an optimally tuned hybrid with spin-orbit coupling run on orthorhombic Li₃NaSe₃TeTi [#62] finished: computed electronic band gap = 3.58 eV
G0W0 with spin-orbit coupling run on monoclinic As₄GaIn₃Te₄Zn₄ [#8] finished: computed electronic band gap = 1.20 eV
G0W0 with spin-orbit coupling run on trigonal H₃Li₂NTe [#156] finished: computed electronic band gap = 4.28 eV
r2SCANh run on BiRhTi4Sn14O40 [P-1] finished: computed electronic band gap = 1.53 eV
HSE06 hybrid DFT run on orthorhombic MgO₄Zn₃ [#31] finished: computed electronic band gap = 3.19 eV; vs experiment: MgO4Zn3 (alloy, P63mc): band gap = 3.83 eV (film, optical absorption)
HSE06 hybrid DFT run on Pb3O4 [Pbam] finished: computed electronic band gap = 2.05 eV; vs experiment: Pb3O4 (P42/mbc): band gap = 2.1 eV (n-type)
r2SCAN meta-GGA run on monoclinic Ag₁₅F₁₂I₂Mo [#12] finished: computed electronic band gap = 0.00 eV
HSE06 hybrid DFT run on tetragonal Ru₄SiSnTi₂ [#141] finished: computed electronic band gap = 0.77 eV
G0W0 with spin-orbit coupling run on orthorhombic AgAlSTe [#24] finished: computed electronic band gap = 2.20 eV
HSE06 hybrid DFT run on AgAl3P2S2 [Pmc21] finished: computed electronic band gap = 2.99 eV
HSE06 hybrid DFT run on orthorhombic CKNS [#57] finished: computed electronic band gap = 5.25 eV
r2SCAN meta-GGA run on GaNTi₂ MAX phase finished: computed electronic band gap = 0.00 eV
HSE06 hybrid DFT run on tetragonal Al₃AsIr₄K [#129] finished: computed electronic band gap = 0.00 eV
r2SCAN+rVV10 run on LiB28N28 [P2/m] finished: computed electronic band gap = 0.32 eV
HSE06 hybrid DFT run on Cu2ZnSiSe4 [I-42m] finished: computed electronic band gap = 1.57 eV; vs experiment: Cu2ZnSiSe4 (wurtz-stannite, Pmn21): band gap = 2.2 eV (indirect, E parallel to c, extrapolated to 0 K)
HSE06 hybrid DFT run on GaAlTe2 [Cm] finished: computed electronic band gap = 1.90 eV